DFT results

Rb3OBr (space group Pnma) by r2SCAN+rVV10 -> volume per atom 30.9 Å3/atom
RbCuZrSe3 (space group P21/m) by r2SCAN+rVV10 -> volume per atom 25.9 Å3/atom
In2O14P4Sr (space group #15) by DFT-r2SCAN -> volume per atom 13.1 Å3/atom
Ce4ThO10 (space group I4/m) by DFT-r2SCAN -> volume per atom 13.7 Å3/atom
Cs3Ni3S8Ta2 (space group #5) by r2SCAN+rVV10 -> volume per atom 26.4 Å3/atom
HfK2MgTe4 (space group #10) by r2SCAN+rVV10 -> volume per atom 31.9 Å3/atom
AlBr8Nb (space group #63) by r2SCAN+rVV10 -> volume per atom 31.6 Å3/atom
C5H3Cl2NS5 (space group #2) by r2SCAN+rVV10 -> volume per atom 16.2 Å3/atom; vs expt.: volume = 17.06 Å³/atom (298 K, diffraction)
ordered RhSb0.5As0.5 (space group #26) by DFT-r2SCAN -> volume per atom 17.3 Å3/atom
Ba2BiNRh (space group #123) by r2SCAN+rVV10 -> volume per atom 27.6 Å3/atom
CoK2O4Rb (space group #121) by r2SCAN+U -> volume per atom 18.5 Å3/atom
Ga2RhV5 (space group #115) by DFT-r2SCAN -> volume per atom 13.3 Å3/atom